First-principles data

Q: What does PBEsol give for hexagonal LuAl3 (P63/mmc, #194)?
A: The formation energy is -0.40 eV per atom.

Q: What does LDA give for a slab model of the (110) surface of AuCu (around 10 angstroms thick, outermost gold swapped out for iridium) (remark: doubtful)?
A: The density of states within about 0.2 eV of the Fermi level is 0.865 states/eV per atom.

Task: estimate the r²SCAN result for a slab model of the (010) surface of Fe3Co (approximately 8 Å thick, {110} in cubic notation, with copper replacing the outermost cobalt).
Answer: magnetic moment 2.31 μB per atom

Task: estimate the PBE+D3(BJ) result for a nanosheet of rhombohedral SbScSeTe2 (R3m, #160) (2L) (remark: doubtful).
Answer: density of states within about 0.2 eV of the Fermi level 0.213 states/eV per atom

Q: What does LDA give for neutral interstitial lithium (Li_i) in layered hexagonal aluminium nitride (N-rich limit, 32-atom supercell) (remark: doubtful: it includes the strain energy of another functional's geometry)?
A: The formation energy is 3.67 eV.

Task: estimate the PBE+D3 result for the (11-20) rhombohedral Cd2Zn3S3Te2 surface (R3m, #160) (6.1 Å thin film).
Answer: electron affinity 3.66 eV

Q: What does PBE give for the (100) orthorhombic ordered PdGe0.5Si0.5 surface (Pmn21, #31) (3.4 Å thin film)?
A: The work function is 4.60 eV.

Q: What does r²SCAN give for orthorhombic Sr3Sn2O7 (Cmcm, #63)?
A: The lattice constant a is 20.59 Å, the lattice constant b is 5.808 Å and the lattice constant c is 5.731 Å.
When Sr3Sn2O7 (Cmcm) is measured, a = 20.688, b = 5.736, c = 5.71 Å (diffraction, on the paper's own axes).

Task: estimate the PBEsol result for a neutral Cu vacancy (site 4 of 4) in Cu6SnGe (Pmm2) (32-atom cell, from the pure elements).
Answer: formation energy 0.54 eV

Q: What does SevenNet-0 (machine-learned potential) give for neutral antisite titanium on the palladium sublattice (TiPd) in L12 TiPd3 (Ti-rich limit, 32-atom supercell)?
A: The formation energy is -0.87 eV.

Task: estimate the PBEsol result for a neutral Br vacancy (next to 1 Li) in Cs4LiFeBr8 (P4/mmm) (28-atom cell) (remark: doubtful: the moment doesn't fit the electron count, so bands are partly filled on this k-mesh).
Answer: net spin moment of the cell 7.434 μB and largest spin moment on one atom 3.136 μB

Q: What does PET-OMat-S (machine-learned potential) give for monoclinic ordered PbS0.8Se0.2 (C2/m, #12)?
A: The shear modulus (Hill average) is 25.49 GPa, the Young's modulus (Hill average) is 65.20 GPa, the Poisson's ratio (Hill average) is 0.279, the longitudinal speed of sound in a polycrystal is 3.336 km/s, the transverse speed of sound in a polycrystal is 1.848 km/s and the elastic Debye temperature is 202.7 K.